Simulation summary

rock salt CaO / LDA / atomic volume 13.0 Å^3/atom; vs expt.: volume 13.91 Å³/atom (diffraction)
α-MoB2 (#191), neutral boron vacancy, supercell size: 24 atoms / r2SCAN (remark: doubtful: the average over energy may be far from the value at the Fermi level itself, and can even change the other way) / electronic DOS in a window of about ±0.4 eV centered on the Fermi energy 0.435 states/eV per atom
Ti2TaSi6 (C222) / PBEsol / electronic DOS in a window of about ±0.2 eV centered on the Fermi energy 0.297 states/eV per atom / G_VRH 141.5 GPa / VRH Young's modulus 331.9 GPa / ν_VRH 0.173 / speed of sound (longitudinal, polycrystalline) 7.802 km/s / transverse elastic wave velocity in the polycrystal 4.905 km/s
MgPbSSe (P-6m2), (11-20) surface, 6.0 Å film / LDA (remark: doubtful: it includes the strain energy of another functional's geometry) / γ_surf 0.77 J/m²
VNi3 (#59), (100)-oriented surface, 6.1 Å thick / HSE12s / electron work function 4.85 eV
BiAsSe (#62), (110)-oriented surface, 3.5 Å thick / HSE06 / ionization potential 5.38 eV
Ta3Pd7Au2 (#139), neutral gold-on-palladium antisite (next to 2 Au, 6 Pd and 4 Ta), 24-atom cell, μi = μi(pure element) / BEEF-vdW (remark: doubtful: it includes the strain energy of another functional's geometry) / formation energy E_f 0.95 eV
Ti3NbGe5Si3 (#3), bismuth substituting for germanium (next to 4 Ge, 1 Nb, 5 Si and 4 Ti), 1-in-15 replacement / HSE06 / ΔE_sub 1.93 eV
PtCuAl4 (C2/m), (100) surface, 13.4 Å film / r2SCAN / γ_surf 1.36 J/m²
Cs2PdBi2 (#63), (010)-oriented surface, 15.1 Å thick / PBEsol / ionization potential 2.51 eV
YZr2Ga9 (P4/mmm) / r2SCAN (remark: doubtful) / electronic DOS in a window of about ±0.4 eV centered on the Fermi energy 0.363 states/eV per atom
Ta2Cr (#139), (001)-oriented surface, 4.8 Å thick / MACE-MPA-0 (machine-learned potential) / γ_surf 2.61 J/m²
MgPt2In, (100) slab, thickness ≈ 8 Å, indexed as {110} in the underlying tetragonal cell, Cd substituted for the outermost In / HSE06 / calculated E_gap 0.00 eV
ScSbSe3 (#11) / vdW-DF-cx / CBM effective mass 0.73 m_e
Ir5In2Sn5 (#107), zinc substituting for indium, 1-in-6 replacement / r2SCAN+rVV10 (remark: doubtful: the average over energy may be far from the value at the Fermi level itself, and can even change the other way) / electronic DOS in a window of about ±0.4 eV centered on the Fermi energy 0.374 states/eV per atom
BaBS3 (P1) / r2SCAN / calculated max. energy gap near EF 2.007 eV / calculated E_LUMO − E_HOMO 2.007 eV